Simulation summary

Compound, Symmetry, experimental value, Theory, Remark, Highest phonon wavenumber at q = 0 (without LO–TO splitting) [1/cm]
O6 Rh1 Sm1 Sr3, No. 167, -, DFT-r2SCAN, without LO-TO splitting, 567
zircon-type PrVO₄, -, highest zone-centre phonon = 869 cm⁻¹ (Raman), DFT-r2SCAN, without LO-TO splitting, 894
Cl4 Cs2 F2 Mn1, No. 139, -, r²SCAN+U+rVV10, has imaginary modes; without LO-TO splitting, 617
Zr2Pd2AlSb, I-42d, -, DFT-r2SCAN, without LO-TO splitting, 295
MnHfSnO6, P42nm, -, r²SCAN+U, without LO-TO splitting, 788
orthorhombic SiP, No. 36, highest zone-centre phonon = 554 cm⁻¹ (polarised Raman), r²SCAN+rVV10, without LO-TO splitting, 553
Cu2 Ir1 O5, No. 15, -, DFT-r2SCAN, without LO-TO splitting, 695
Ba2 Ga2 O7 Si1, No. 4, -, DFT-r2SCAN, without LO-TO splitting, 985
α-ZnCl₂, -, -, r²SCAN+rVV10, without LO-TO splitting, 307
Ba5 Cl1 O15 Re3, No. 185, -, DFT-r2SCAN, without LO-TO splitting, 932
Mo1 Nb12 O33, No. 1, -, DFT-r2SCAN, without LO-TO splitting, 1008
Ir6 O19 Sr4, No. 197, -, DFT-r2SCAN, without LO-TO splitting, 718
Sr2NbO3N, Cmcm, -, DFT-r2SCAN, has imaginary modes; without LO-TO splitting, 957
Ag1 Ca1 O4 V1, No. 62, -, DFT-r2SCAN, without LO-TO splitting, 889
Cs2 Ni1 P2 S6, No. 14, -, r²SCAN+rVV10, without LO-TO splitting, 618
Ni1 Pd1 Si2, No. 11, -, DFT-r2SCAN, without LO-TO splitting, 396
Cd1 Te2 Zn1, No. 8, -, r²SCAN+rVV10, without LO-TO splitting, 178
maricite NaMnPO₄, No. 62, -, r²SCAN+U, without LO-TO splitting, 1106
Mn1 Ru1 Sb1 Ti1, No. 216, -, DFT-r2SCAN, without LO-TO splitting, 262
Bi3W2SbO12, P1, -, DFT-r2SCAN, without LO-TO splitting, 991
C₂₀H₂₀CoN₂O₈, No. 2, -, r²SCAN+rVV10, without LO-TO splitting, 3557
Ag3 Bi3 S8 Ti1, No. 166, -, DFT-r2SCAN, has imaginary modes; without LO-TO splitting, 282
NiAlCr4S8, F-43m, -, DFT-r2SCAN, without LO-TO splitting, 425
Ba2 Ir1 O6 Ru1, No. 166, -, DFT-r2SCAN, has imaginary modes; without LO-TO splitting, 694
hexagonal Eu₂O₃, -, "Eu2O3 (Ia-3): highest zone-centre phonon = 559 cm⁻¹ (powder, Raman)", PBEsol+U, without LO-TO splitting, 466
C₉H₁₁MnN₉O₂, No. 15, -, r²SCAN+rVV10, without LO-TO splitting, 3249
CuC6N2H4SCl, Ima2, -, r²SCAN+rVV10, without LO-TO splitting, 3203
O6 Ti1 V2, No. 12, -, r²SCAN+U, has imaginary modes; without LO-TO splitting, 964
FeB-type HfSi, No. 62, -, DFT-r2SCAN, without LO-TO splitting, 409
Cr1 F12 Ta2, No. 2, -, r²SCAN+U+rVV10, without LO-TO splitting, 733
Bi1 Fe2 O6 Y1, No. 146, -, r²SCAN+U, without LO-TO splitting, 657
MgZr(PO₄)₂·4H₂O, No. 2, -, DFT-r2SCAN, without LO-TO splitting, 3773